When CdZnTe2 (R3m) is calculated with PET-OMAD-S (machine-learned potential) (remark: without LO-TO splitting), the top zone-centre optical mode is 178 cm-1. We ran PBE on CaCu2Sb2 (P-3m1) and found that its mean density of states in a window of roughly ±0.2 eV centred on EF is 0.389 states/eV per atom. We ran PBEsol on HfNbC2 (P4/nmm) (2/2 superlattice) and found that its formation energy from the elements is -0.82 eV atom⁻¹. We ran r2SCAN on WC-type TaAs and found that its mean density of states in a window of roughly ±0.2 eV centred on EF is 0.139 states/eV per atom, its isotropically averaged Drude plasma energy is 1.906 eV, its free-carrier plasma energy in the c direction is 2.347 eV, its direction-averaged resistivity scaling figure of merit (ρ0λ) is 61.51 10⁻¹⁶ Ω m², its ρ0λ within the basal plane is 78.95 10⁻¹⁶ Ω m² and its bulk resistivity × MFP, c direction is 42.65 10⁻¹⁶ Ω m². We ran PET-OMAD-S (machine-learned potential) on GaAl2PAs2 (Cm) and found that its Debye temperature from elastic wave velocities is 371.4 K. Experiment gives Y (P63/mmc) at ambient pressure a C13 of 21 GPa. Experiment gives Y (hcp, P63/mmc) at ambient pressure a C33 of 76.6 GPa (single crystal, 350 K), a C44 of 24.31 GPa (single crystal, 300 K, adiabatic) and a Poisson's ratio of 0.265. Experiment gives Y (α, P63/mmc) at ambient pressure a longitudinal speed of sound of 4280 m/s and a transverse speed of sound of 2420 m/s. We ran PBEsol on hexagonal close-packed Y (at 1 GPa) and found that its elastic constant C13 is 27.17 GPa, its elastic constant C33 is 88.05 GPa, its elastic constant C44 is 26.07 GPa, its Voigt-Reuss-Hill Poisson ratio ν_VRH is 0.251, its polycrystalline P-wave velocity is 4.083 km s⁻¹ and its shear sound speed (polycrystalline) is 2.355 km s⁻¹. We ran PBEsol on RuAgCu2 (P4/mmm) (remark: doubtful: the cell is unstable against strain in DFT) and found that its elastic constant C11 is 333.6 GPa, its elastic constant C12 is 39.50 GPa, its elastic constant C13 is 159.1 GPa, its elastic constant C33 is 319.8 GPa and its elastic constant C44 is 92.79 GPa. When TaVC2 (P-3m1) is calculated with r2SCAN, the incompressibility is 295 GPa. Experimentally, unstrained Li (Im-3m) has a resistivity of 8.55 μΩ cm (273 K, conductivity) and a resistivity of 8.55 μΩ cm (DC). Experimentally, unstrained Li (phase not stated) has an electron–phonon coupling constant of 0.41 (empirical, from tunnelling, Tc and specific heat). When hcp Li (uniaxial strain ε = +1.5% along [0001]) is calculated with r2SCAN, the phonon contribution to the basal-plane electrical resistivity at 300 K is 8.688 μΩ·cm, the c-axis resistivity due to electron-phonon scattering at 300 K is 9.268 μΩ·cm, the electron-phonon coupling strength λ is 0.351 and the electronic mean free path ℓ at 300 K is 11.91 nm. We ran PBE+D3(BJ) on Zn2SSe (P-4m2) (+1.5% biaxial strain in the (001) plane) and found that its average volume per atom is 21.2 Å3/atom. We ran PBE on tetragonal BaO2 (I4/mmm) (-2.4% (001) biaxial strain) and found that its strain energy is 11.61 meV atom⁻¹ and its average in-plane stress (tensile positive) is -4.619 GPa. When HfZr2CN2 (P-3m1) is calculated with PBE, the formation energy from the elements is -1.59 eV atom⁻¹. When In2AlPAs2 (I-4m2) is calculated with PBEsol (remark: doubtful), the εs is 15.3. When HfSiC2 (R3m) is calculated with PBEsol (remark: doubtful: the cell is unstable against strain in DFT), the elastic constant C11 is 291.5 GPa, the elastic constant C12 is 97.86 GPa, the elastic constant C13 is 99.72 GPa, the elastic constant C33 is 373.7 GPa and the elastic constant C44 is -15.18 GPa. We ran PET-OMAD-S (machine-learned potential) on Ga2BAs2Sb (I-4m2) and found that its incompressibility is 74 GPa. Experiment gives BP (zinc blende, F-43m) at ambient pressure a band gap of 2.0 eV. We ran HSE06 on zinc-blende BP (at 3 GPa) and found that its calculated bandgap energy is 1.98 eV. When cubic BAs (F-43m) (+4.5% uniaxial strain along [111]) is calculated with SCAN, the hole effective mass mh* harmonically averaged over directions is 0.242 m₀, the strain energy is 27.69 meV atom⁻¹ and the uniaxial stress σ (positive in tension) is 14.01 GPa. Experiment gives ZnWO4 (P2/c) a volume of 11.03 Å³/atom (diffraction). We ran MACE-MPA-0 (machine-learned potential) on monoclinic ZnWO4 and found that its average volume per atom is 11.6 Å3/atom. We ran LDA on ScAlN2 (R-3m) (+0.8% (0001) biaxial strain) and found that its me* is 0.36 m₀. In the lab, AgCl (Fm-3m) at ambient pressure shows a band gap of 3.2 eV (indirect). When rock-salt AgCl (Fm-3m) (at 6 GPa) is calculated with r2SCAN, the calculated bandgap energy is 1.44 eV. We ran PBE on W3Ni (Pm-3m) and found that its formation energy from the elements is 0.18 eV atom⁻¹. As measured, unstrained FeSe2 (Pnnm) has a thermal conductivity of 7.96 W/(m K) (polycrystal, 99.7% dense, 300 K, less the electrons' part, laser flash). When marcasite-type FeSe2 (Pnnm) (-2% uniaxial strain along [001]) is calculated with PET-OMat-S (machine-learned potential), the lattice thermal conductivity at 300 K, averaged over x, y and z is 27.45 W/m-K and the average lattice thermal conductivity of the isotopically pure crystal at 300 K is 32.96 W/m-K. We ran WC on HfAu2Al (Fm-3m) and found that its mean density of states in a window of roughly ±0.2 eV centred on EF is 0.308 states/eV per atom. In the lab, HfIr3 (Pm-3m) shows a bulk modulus of 297.9 GPa (sound velocity). When Cu3Au-type HfIr3 is calculated with PET-OMAD-S (machine-learned potential), the incompressibility is 273 GPa.